Calculated properties

formula & space group & case & experimental value & theory & result \\
\hline
tetragonal SrMnSi2 & I4/mmm, no. 139 & at 8 GPa & - & PBE & unit-cell edge length a 3.664 Å; unit-cell parameter c 22.66 Å; ρ 4.339 g/cm3; average distance from each atom to its closest neighbor 2.571 Å; smallest first-neighbour distance of strontium 3.069 Å; maximum first-shell Sr–neighbour separation r_max 3.664 Å \\
monoclinic Cd3In2GeO8 & Cm, no. 8 & -1.5% biaxial strain in the (001) plane & - & PBEsol & unit-cell edge length a 17.82 Å; length of lattice vector b 3.321 Å; unit-cell parameter c 6.369 Å; ρ 6.798 g/cm3; average distance from each atom to its closest neighbor 2.030 Å; smallest first-neighbour distance of oxygen 1.795 Å \\
tetragonal ordered W0.75Mo0.25O3 & P4, no. 75 & +1% biaxial strain in the (001) plane & - & PBEsol & unit-cell edge length a 5.293 Å; unit-cell parameter c 7.863 Å; ρ 6.329 g/cm3; average distance from each atom to its closest neighbor 1.829 Å; smallest first-neighbour distance of molybdenum 1.736 Å; maximum first-shell Mo–neighbour separation r_max 1.896 Å \\
tetragonal IrNiCu4Ga4 & P4mm, no. 99 & -2.25% uniaxial strain along [001] & - & PBEsol & unit-cell edge length a 3.071 Å; unit-cell parameter c 13.58 Å; ρ 10.16 g/cm3; average distance from each atom to its closest neighbor 2.529 Å; smallest first-neighbour distance of gallium 2.484 Å; maximum first-shell Ga–neighbour separation r_max 3.071 Å \\
Ti4Ta3VC8 & C2/m & -2.4% uniaxial strain along [001] & - & r2SCAN & unit-cell edge length a 10.73 Å; length of lattice vector b 6.211 Å; unit-cell parameter c 5.220 Å; ρ 8.900 g/cm3; average distance from each atom to its closest neighbor 2.147 Å; smallest first-neighbour distance of tantalum 2.172 Å \\
tetragonal Ti2CSe2 & I4/mmm, no. 139 & at 6 GPa & - & PBE+D3(BJ) & unit-cell edge length a 4.056 Å; unit-cell parameter c 9.995 Å; ρ 5.365 g/cm3; average distance from each atom to its closest neighbor 2.262 Å; ⟨d⟩ from the Se site to its 5 NNs 2.749 Å \\
monoclinic ZrTi5N6 & C2/m, no. 12 & -1% biaxial strain in the (001) plane & - & r2SCAN & unit-cell edge length a 5.223 Å; length of lattice vector b 9.050 Å; unit-cell parameter c 5.304 Å; ρ 5.816 g/cm3; average distance from each atom to its closest neighbor 2.099 Å; smallest first-neighbour distance of nitrogen 2.073 Å \\
Al6NP3Sb2 & P3m1 & at 4.5 GPa & - & r2SCAN & unit-cell edge length a 3.833 Å; unit-cell parameter c 19.14 Å; ρ 3.493 g/cm3; average distance from each atom to its closest neighbor 2.287 Å; smallest first-neighbour distance of antimony 2.516 Å; maximum first-shell Sb–neighbour separation r_max 2.617 Å \\
rhombohedral ordered Ga1.5Al0.5O3 & R3, no. 146 & +1.5% biaxial strain in the (0001) plane & - & PBE & unit-cell edge length a 5.076 Å; unit-cell parameter c 13.38 Å; ρ 5.543 g/cm3; average distance from each atom to its closest neighbor 1.944 Å; smallest first-neighbour distance of gallium 1.959 Å; maximum first-shell Ga–neighbour separation r_max 2.141 Å \\
Ge2SiC & Cm & +1.5% uniaxial strain along [001] & - & r2SCAN & unit-cell edge length a 11.62 Å; length of lattice vector b 3.554 Å; unit-cell parameter c 6.363 Å; ρ 4.748 g/cm3; average distance from each atom to its closest neighbor 2.078 Å; smallest first-neighbour distance of silicon 1.931 Å \\
trigonal ordered CuIn0.25Ga0.75O2 & P-3m1, no. 164 & - & - & PBEsol & unit-cell edge length a 3.052 Å; unit-cell parameter c 23.01 Å; ρ 6.316 g/cm3; average distance from each atom to its closest neighbor 1.891 Å \\
trigonal TiSn3S2Se6 & P3m1, no. 156 & at 1.5 GPa & - & PBE+D3(BJ) & unit-cell edge length a 3.707 Å; unit-cell parameter c 23.01 Å; ρ 5.712 g/cm3; average distance from each atom to its closest neighbor 2.628 Å; smallest first-neighbour distance of tin 2.594 Å; maximum first-shell Sn–neighbour separation r_max 2.691 Å \\
orthorhombic ordered Mg0.5Zn0.5O & Pmn21, no. 31 & +1% biaxial strain in the (001) plane & - & PBEsol & unit-cell edge length a 3.302 Å; length of lattice vector b 5.663 Å; unit-cell parameter c 5.116 Å; ρ 4.224 g/cm3; average distance from each atom to its closest neighbor 1.977 Å; smallest first-neighbour distance of zinc 1.980 Å \\
monoclinic Na4RuPtSb4 & C2/m, no. 12 & +1.5% uniaxial strain along [010] & - & r2SCAN & unit-cell edge length a 14.05 Å; length of lattice vector b 6.344 Å; unit-cell parameter c 5.723 Å; ρ 5.706 g/cm3; average distance from each atom to its closest neighbor 2.836 Å; smallest first-neighbour distance of ruthenium 2.641 Å \\
hexagonal ordered Pd2Ge0.5Si0.5 & P-6, no. 174 & -0.75% biaxial strain in the (0001) plane & - & r2SCAN & unit-cell edge length a 6.538 Å; unit-cell parameter c 7.075 Å; ρ 10.01 g/cm3; average distance from each atom to its closest neighbor 2.490 Å; smallest first-neighbour distance of germanium 2.444 Å; maximum first-shell Ge–neighbour separation r_max 2.754 Å \\
WMoSTe3 & P3m1 & - & - & rVV10 & unit-cell edge length a 3.499 Å; unit-cell parameter c 13.78 Å; ρ 7.897 g/cm3; average distance from each atom to its closest neighbor 2.667 Å; smallest first-neighbour distance of tellurium 2.751 Å; maximum first-shell Te–neighbour separation r_max 2.767 Å \\
MnFeOS & Pm & - & - & PBE & unit-cell edge length a 5.753 Å; length of lattice vector b 3.272 Å; unit-cell parameter c 6.083 Å; ρ 4.618 g/cm3; average distance from each atom to its closest neighbor 2.020 Å; conventional unit-cell parameter β 93.95 degrees \\
WMo5 & C2/m & - & - & r2SCAN & unit-cell edge length a 9.467 Å; length of lattice vector b 4.469 Å; unit-cell parameter c 5.467 Å; ρ 11.67 g/cm3; average distance from each atom to its closest neighbor 2.732 Å; conventional unit-cell parameter β 125.2 degrees \\
BiSb3Se2Te4 & R3m & - & - & PBE+D3(BJ) & unit-cell edge length a 4.216 Å; unit-cell parameter c 58.83 Å; ρ 6.837 g/cm3; average distance from each atom to its closest neighbor 3.002 Å; smallest first-neighbour distance of bismuth 3.040 Å; maximum first-shell Bi–neighbour separation r_max 3.068 Å \\
Ni2GeSi & P21 & -1.2% biaxial strain in the (001) plane & - & PBEsol & unit-cell edge length a 4.531 Å; length of lattice vector b 4.471 Å; unit-cell parameter c 4.688 Å; ρ 7.629 g/cm3; average distance from each atom to its closest neighbor 2.352 Å; smallest first-neighbour distance of silicon 2.326 Å \\
tetragonal Cs5Ni2FeO6 & I-42d, no. 122 & - & - & PBE+U & unit-cell edge length a 8.850 Å; unit-cell parameter c 16.15 Å \\
MoPt & P-6m2 & - & MoPt (phase not stated): density 15.7 g/cm³ (approximate) & PBEsol & unit-cell edge length a 2.779 Å; unit-cell parameter c 4.482 Å; ρ 16.12 g/cm3; average distance from each atom to its closest neighbor 2.756 Å; smallest first-neighbour distance of platinum 2.756 Å; maximum first-shell Pt–neighbour separation r_max 2.779 Å \\
wurtzite aluminium nitride & - & +1% biaxial strain in the (0001) plane & unstrained AlN (P63mc): a = 3.111, c = 4.978 Å; unstrained AlN (cph, P63mc): density 3.27 g/cm³ (from lattice parameter) & PBE & unit-cell edge length a 3.163 Å; unit-cell parameter c 4.996 Å; ρ 3.144 g/cm3; average distance from each atom to its closest neighbor 1.916 Å; smallest first-neighbour distance of nitrogen 1.916 Å; maximum first-shell N–neighbour separation r_max 1.919 Å \\
Hf4CN2 & I-4m2 & -0.75% uniaxial strain along [110] & - & PBE & unit-cell edge length a 4.558 Å; unit-cell parameter c 9.220 Å; ρ 13.07 g/cm3; average distance from each atom to its closest neighbor 2.246 Å; smallest first-neighbour distance of carbon 2.282 Å; maximum first-shell C–neighbour separation r_max 2.300 Å \\
hexagonal Ti6SeS5 & P-6m2, no. 187 & +1.5% biaxial strain in the (0001) plane & - & PBEsol & unit-cell edge length a 3.279 Å; unit-cell parameter c 19.23 Å; ρ 4.881 g/cm3; average distance from each atom to its closest neighbor 2.468 Å; smallest first-neighbour distance of titanium 2.450 Å; maximum first-shell Ti–neighbour separation r_max 2.570 Å \\
monoclinic LuFe2O4 & C2/m, no. 12 & +1% biaxial strain in the (001) plane & LuFe2O4 (C2/m): a = 5.956, b = 3.437, c = 8.643 Å (synchrotron X-ray and neutron powder diffraction, on the paper's own axes) & PBE & unit-cell edge length a 5.926 Å; length of lattice vector b 3.468 Å; unit-cell parameter c 8.630 Å; ρ 6.779 g/cm3; average distance from each atom to its closest neighbor 2.006 Å; smallest first-neighbour distance of iron 1.963 Å \\
orthorhombic WTaIrPt & Pmm2, no. 25 & - & - & r2SCAN & unit-cell edge length a 2.791 Å; length of lattice vector b 4.547 Å; unit-cell parameter c 4.908 Å; ρ 20.05 g/cm3; average distance from each atom to its closest neighbor 2.762 Å; smallest first-neighbour distance of tantalum 2.765 Å \\
rhombohedral ZrSn3S8 & R-3m, no. 166 & +0.75% biaxial strain in the (0001) plane & - & PBE & unit-cell edge length a 7.526 Å; unit-cell parameter c 18.18 Å; ρ 3.930 g/cm3; average distance from each atom to its closest neighbor 2.604 Å; smallest first-neighbour distance of sulfur 2.601 Å; maximum first-shell S–neighbour separation r_max 2.611 Å \\
tetragonal ordered PbHf0.5Ti0.5O3 & P4/mmm, no. 123 & - & - & PBE & unit-cell edge length a 5.727 Å; unit-cell parameter c 4.086 Å; ρ 9.128 g/cm3; average distance from each atom to its closest neighbor 2.170 Å \\
orthorhombic SrPbTi2O6 & Pmm2, no. 25 & at 16 GPa & - & PBE & unit-cell edge length a 3.851 Å; length of lattice vector b 7.708 Å; unit-cell parameter c 3.861 Å; ρ 7.050 g/cm3; average distance from each atom to its closest neighbor 2.052 Å; smallest first-neighbour distance of titanium 1.877 Å \\
L11 PtCu & R-3m, no. 166 & - & a = 2.7, c = 12.9 Å (L1_1 (rhombohedral, ordered)); PtCu (rhombohedral mineral, R-3m): density 15.63 g/cm³ (calculated from X-ray cell) & PBE & unit-cell edge length a 2.742 Å; unit-cell parameter c 12.91 Å; ρ 15.33 g/cm3; average distance from each atom to its closest neighbor 2.671 Å \\
monoclinic ordered Ga0.75Al0.25P0.5As0.5 & Cm, no. 8 & - & - & PBEsol & unit-cell edge length a 13.02 Å; length of lattice vector b 3.930 Å; unit-cell parameter c 6.803 Å; ρ 4.340 g/cm3; average distance from each atom to its closest neighbor 2.383 Å; conventional unit-cell parameter β 100.0 degrees \\